DFT results

| formula | symmetry | system | experiment | theory | remark | total magnetic moment per atom [μB/atom] |
|---|---|---|---|---|---|---|
| PdCeP | P63/mmc | (11-20) surface, 4.1 Å thick layer | - | PBEsol | - | 0.32 |
| AlNi7 | I4/mmm | (100) surface, 5.2 Å thick layer | - | HSE06 | doubtful: the cells may be in different spin or electronic states, so their differences needn't come from the stated change | 0.72 |
| AlMn2Mo | P4/mmm | (110) surface, 8.3 Å thick layer | - | r2SCAN | doubtful | 1.40 |
| Fe3SnGe | R-3m | - | - | PBEsol | - | 1.13 |
| Fe | Fm-3m | - | Fe (Im-3m): saturation moment per atom 2.2 μB (bulk) | HSE06 | doubtful | 2.77 |
| LiGdO2 | Pnma | (001) surface, 7.9 Å film | - | r2SCAN | - | 1.75 |
| BaSrNiMoO6 | F-43m | - | - | r2SCAN+rVV10 | - | 0.20 |
| MnYLaKO5 | Imm2 | - | - | PBEsol | - | 0.44 |
| NiCo4Fe5 | P4/m | - | NiCo4Fe5 (alloy, Im-3m): saturation moment per atom 2.126 μB (300 K, VSM saturation at room temperature) | PBEsol+SOC | - | 2.10 |
| Ni2CoV2Si4 | P3m1 | (11-20) surface, 7.5 Å thick layer | - | r2SCAN | - | 0.44 |
| β-BiFeO3 | Pnma | (001) surface, 10.7 Å film | - | LDA | not the ground state | 0.71 |
| CoNiCu2 | R3m | (11-20) surface, 6.2 Å film | - | HISS | - | 0.72 |
| Ta2CuO6 | Imm2 | (100) surface, 8.5 Å thick layer | - | r2SCAN | - | 0.11 |
| NiNaRb2F6 | Fm-3m | (110) surface, 11.8 Å thick layer | - | PBEsol | - | 0.10 |
| Bi2Eu3S4F4 | I4/mmm | - | saturation moment per atom 1.291 μB (polycrystal, saturation value of a Brillouin fit to M(H) at 5 K) | r2SCAN+D3(BJ) | - | 1.58 |
| Co2P2O7 | P21/c | - | - | r2SCAN+rVV10 | not the ground state | 0.55 |